Computed values

According to RPBE, rock-salt LaTe in Fm-3m (compare: elements) has a volume calculated with the RPBE functional of 35.07 Å³ per atom and a RPBE enthalpy of formation ΔH_f at 0 K of -1.559 eV atom⁻¹. As measured, LaTe (Fm-3m) has a volume of 33.11 Å³/atom (diffraction) and a formation enthalpy of -279.2 kJ/mol (298 K, Knudsen effusion mass spectrometry).

According to RPBE, LiBa2OsO6 in Fm-3m, No. 225 (compare: elements) has a volume calculated with the RPBE functional of 14.18 Å³ per atom, a RPBE enthalpy of formation ΔH_f at 0 K of -1.896 eV atom⁻¹ and a largest atomic magnetic moment calculated with the RPBE functional of 0.35 μB. Measurements on it find a volume of 13.31 Å³/atom (diffraction).

According to RPBE, Ba2InO2N in Cmc2_1, No. 36 (compare: mixture) has a volume calculated with the RPBE functional of 19.99 Å³ per atom and a RPBE enthalpy of formation ΔH_f at 0 K of -1.390 eV atom⁻¹.

At the RPBE level, YCu2Si2 in I4/mmm, No. 139 (compare: elements) shows a volume calculated with the RPBE functional of 16.24 Å³ per atom and a RPBE enthalpy of formation ΔH_f at 0 K of -0.577 eV atom⁻¹.

According to RPBE, ZrIrSi in Pnma, No. 62 (compare: elements) has a volume calculated with the RPBE functional of 16.45 Å³ per atom and a RPBE enthalpy of formation ΔH_f at 0 K of -1.105 eV atom⁻¹.

According to RPBE, cubic Laves phase YCo2 in Fd-3m, No. 227 (compare: mixture) has a volume calculated with the RPBE functional of 15.94 Å³ per atom, a RPBE enthalpy of formation ΔH_f at 0 K of -0.169 eV atom⁻¹ and a largest atomic magnetic moment calculated with the RPBE functional of 1.26 μB. Experiment gives it a volume of 15.65 Å³/atom (diffraction).

At the RPBE level, Heusler LuPt2In (compare: structure) shows a volume calculated with the RPBE functional of 19.60 Å³ per atom and a RPBE enthalpy of formation ΔH_f at 0 K of -0.890 eV atom⁻¹.

According to RPBE, HoSeF in P4/nmm (compare: structure) (remark: 4f levels left out) has a volume calculated with the RPBE functional of 18.29 Å³ per atom and a RPBE enthalpy of formation ΔH_f at 0 K of -2.707 eV atom⁻¹.